Computed values

orthorhombic Au₇Ag in Pmmm, no. 47, ε_[001] = +1.5%, uniaxial | PBE+D3(BJ)+SOC | volume: 17.1 Å³/atom
monoclinic Ga₃AlP₄ in Cm, no. 8 | SevenNet-0 (machine-learned potential) | volume: 20.9 Å³/atom
monoclinic Zr₂TaMoC₄ in C2/m, no. 12, (100) plane strained biaxially by -1.5% | RPBE | density of states within about 0.2 eV of the Fermi level: 0.328 states/eV per atom
monoclinic MoReS₂Se₂ in Pm, no. 6, under biaxial strain of +2.4% in the (001) plane, other dimensions fixed | PBE+D3(BJ) | density of states within about 0.4 eV of the Fermi level: 0.221 states/eV per atom | energy relative to the unstrained cell: 14.71 meV/atom | mean in-plane stress, positive in tension: 5.184 GPa
cubic Mg₂Ge | SevenNet-0 (machine-learned potential) | longitudinal speed of sound in a polycrystal: 4.947 km/s | transverse speed of sound in a polycrystal: 2.568 km/s | elastic Debye temperature: 305.3 K; vs experiment: Debye temperature = 492 K (single crystal, from elastic constants)
trigonal Mo₄BCP₂ in P3̄m1, no. 164 | DFT (PBE) | lattice constant a: 3.203 Å | lattice constant c: 11.54 Å | density: 7.586 g/cm³ | mean distance to the nearest neighbour: 2.265 Å
SnMoS2Se2 in P3m1, -0.8% biaxial strain in the (0001) plane | PBE+D3(BJ) | volume: 20.5 Å³/atom
Sb₂Se₃, 2D sheet | DFT (PBEsol) | electron affinity: 4.57 eV
NbW3S8 in P-6m2, at 1 GPa | PBE+D3(BJ) (remark: doubtful) | density of states within about 0.4 eV of the Fermi level: 0.186 states/eV per atom
L10 NiFe in P4/mmm, no. 123, starting from the P4/mmm structure | DFT (PBE) | net magnetic moment: 1.58 μB/atom; vs experiment: Fe0.5Ni0.5 (alloy, Fm-3m): saturation moment per atom = 1.65 μB (magnetisation)
monoclinic ZrO₂ in C2/m, no. 12, in the TiO₂ lattice | DFT (PBE) | calculated band gap: 3.94 eV; vs experiment: unstrained ZrO2 (phase not stated): band gap = 5.6 eV (nominal reported gap)
rhombohedral Hf₂ZrTi₂N₅ in R3m, no. 160, (0001) plane strained biaxially by +1.5% | PET-OMat-S (machine-learned potential) | energy relative to the unstrained cell: 6.438 meV/atom | mean in-plane stress, positive in tension: 6.176 GPa
WMo2 in P-3m1, +1% biaxial strain in the (0001) plane | DFT-LDA | density of states within about 0.2 eV of the Fermi level: 0.579 states/eV per atom | mean Fermi velocity: 7.461 10⁵ m/s | energy relative to the unstrained cell: 4.087 meV/atom | mean in-plane stress, positive in tension: 4.452 GPa
tetragonal PbSb₂Te₄ in I4̄m2, no. 119 | PW91 | formation energy: -0.09 eV/atom
trigonal Mo₂SSe₃ in P3m1, no. 156 | optB88-vdW | volume: 20.4 Å³/atom
Co3PtSi8 in Pmmm | DFT (PBEsol) | density of states within about 0.4 eV of the Fermi level: 0.289 states/eV per atom
trigonal ZrSe₂ in P3̄m1, no. 164, ε_[11̄00] = +2%, uniaxial | hybrid DFT (HSE06) (remark: doubtful: the step to a band edge, which was taken from another method's bands, may not hold here) | calculated smallest direct gap: 1.508 eV; vs experiment: unstrained ZrSe2 (P-3m1): smallest direct gap = 1.61 eV
orthorhombic Sr₂ZrTiO₆ in Amm2, no. 38 | DFT-LDA | density: 5.315 g/cm³ | mean distance to the nearest neighbour: 2.049 Å | lattice constant a: 7.881 Å | lattice constant b: 5.677 Å | lattice constant c: 5.730 Å | mean distance from the Zr site to its 6 nearest neighbours: 2.038 Å
monoclinic Ru₂Al₉ in P2₁/c, no. 14 | SevenNet-0 (machine-learned potential) | volume: 16.4 Å³/atom
alpha-GeS | r2SCAN+rVV10 | volume: 21.2 Å³/atom; vs experiment: volume = 20.54 Å³/atom (diffraction)
tetragonal AlGa₂P₃ in I4̄m2, no. 119 | GW (G0W0@PBE) | calculated band gap: 2.20 eV
α-Bi₂SeO₅ | HSE06@PBE | calculated band gap: 3.93 eV
tetragonal SiO₂ in I4/mmm, no. 139, at 12 GPa | DFT (r2SCAN) | calculated smallest direct gap: 6.000 eV; vs experiment: SiO2 (P42/mnm) at ambient pressure: optical gap = 8.75 eV (single crystal, 290 K, optical absorption threshold)
monoclinic GaAl₃N₄ in Cm, no. 8, (001) plane strained biaxially by -1.2% | DFT-LDA | calculated band gap: 3.76 eV; vs experiment: Al0.75Ga0.25N (alloy, wurtzite, P63mc): band gap = 5.25 eV (film, 300 K, deep-UV photoluminescence)